Simulation summary

DFT (LDA) gives rhombohedral Se2 V1 in No. 160 a computed band gap of 0.00 eV.
MN15 gives orthorhombic Al2 In1 N1 P2 in No. 44 (at 4 GPa) a computed band gap of 3.33 eV.
AM05 predicts that trigonal Al1 N3 Sc1 Y1 in No. 156 (+0.8% uniaxial strain along [1-100]) has a computed band gap of 0.21 eV.
GW (G₀W₀@HSE06) gives Cd3HgTe4 in R3m (+2.25% uniaxial strain along [1-100]) a computed band gap of 0.98 eV. Experiment gives Cd0.75Hg0.25Te (alloy, F-43m) an optical gap of 1.03 eV (film, electrodeposited, annealed at 300 C, optical absorption).
WC predicts that tetragonal Al1 As5 Ga2 In2 in No. 119 (+1.6% biaxial strain in the (001) plane) has a computed band gap of 0.21 eV.
DFT-r2SCAN gives trigonal As3 In4 N1 in No. 156 (at 6 GPa) a computed band gap of 0.00 eV.
DFT-HSE06 gives YScCuAg in P4mm a computed band gap of 0.00 eV.
DFT (LDA) predicts that Pb2SeTe in P4/nmm has a computed band gap of 0.17 eV. In the lab, PbSe0.5Te0.5 (alloy, Fm-3m) shows a band gap of 0.3 eV (300 K, optical gap).
DD-r²SCANH gives monoclinic Ca2 F3 H3 O3 Zn1 in No. 8 a computed band gap of 8.97 eV.
HSE12s gives Sn2HfSiO8 in C2/m a computed band gap of 4.67 eV.
WC gives rhombohedral Ge1 Se1 Sn1 Te1 in No. 160 (+3% biaxial strain in the (0001) plane, other dimensions held) a computed band gap of 0.56 eV.
WC predicts that tetragonal O6 Pb2 Sn1 Ti1 in No. 99 has a computed band gap of 1.66 eV.
DFT-HSE06 predicts that triclinic Br3 Cd1 Cl3 Rb1 Sb1 in No. 1 has a computed band gap of 3.95 eV.
DFT-HSE06 gives tetragonal Ba1 Ga3 In1 in No. 119 (+2% biaxial strain in the (001) plane) a computed band gap of 0.00 eV.
MS-B86bl gives tetragonal Mg5 Ni1 in No. 123 a computed band gap of 0.00 eV.
vdW-DF3-opt1 gives monoclinic Al2 Si4 W3 in No. 5 a computed band gap of 0.00 eV.